Computed values

| crystal | symmetry | system | theory | remark | computed energy band gap [eV] | expt. |
|---|---|---|---|---|---|---|
| Na2BaSrP2 | P-4m2 | - | HSE06 | - | 1.8 | - |
| Na2Te | Fm-3m | - | DSH | - | 3.6 | - |
| ordered Sn0.125Si0.875 | No. 25 | - | LDA | - | 0.2 | - |
| InBi | No. 129 | under biaxial strain of +0.8% in the (001) plane | HSE06 | - | 0.0 | - |
| Au3ZnAl2 | No. 123 | lattice parameters set to Ni3ZnAl2 values | HSE06 | - | 0.0 | - |
| Pb7C3 | No. 44 | - | HSE06 | - | 0.0 | - |
| TiTaCu4 | No. 71 | - | HSE06 | - | 0.0 | - |
| IF3 | No. 36 | pressure: 2 GPa | DSH | - | 4.4 | - |
| CoNiGa2 | No. 123 | - | HSE06 | - | 0.0 | - |
| BaZrO3 | No. 140 | +1.5% [110]/[001] shear strain | PBE0 | - | 5.4 | unstrained BaZrO3 (perovskite, Pm-3m): band gap 5.0 eV (powder, optical spectroscopy) |
| V2Co3Al | No. 123 | - | PBEsol | - | 0.0 | - |
| TaAl2 | No. 129 | - | r²SCAN | - | 0.0 | - |
| NaRhS2 | No. 166 | - | r2SCAN+D3(BJ)-ATM | - | 1.2 | - |
| ZnCuP2O7 | No. 1 | - | PBEsol+U | - | 1.7 | - |
| ordered Ga0.25Al0.75N | No. 115 | - | sX-LDA | - | 4.2 | Ga0.25Al0.75N (alloy, wurtzite, P63mc): band gap 5.25 eV (film, 300 K, deep-UV photoluminescence) |
| SiGe2P3 | P-1 | - | HISS+SOC | - | 0.8 | - |
| ordered In0.5Al0.5Se | No. 15 | - | r²SCAN | - | 0.6 | - |
| SrVF6 | No. 166 | under biaxial strain of +2% in the (11-20) plane | r2SCANh | - | 2.3 | - |
| Ca2AgAuO4 | No. 12 | - | CAM-B3LYP | - | 5.2 | - |
| ordered NbAs0.5P0.5 | No. 44 | - | PBEsol | - | 0.0 | - |
| Mg2ZnCd3Se3Te3 | No. 8 | - | WC | - | 0.6 | - |
| TlNbO4 | No. 13 | - | HSE12s+SOC | - | 4.0 | - |
| Cu2GaAlS4 | I-42m | - | r2SCAN+D3(BJ)-ATM | - | 1.4 | - |
| SnO2 | No. 4 | - | HISS | doubtful | 5.2 | SnO2 (tetragonal, P42/mnm): band gap 3.6 eV |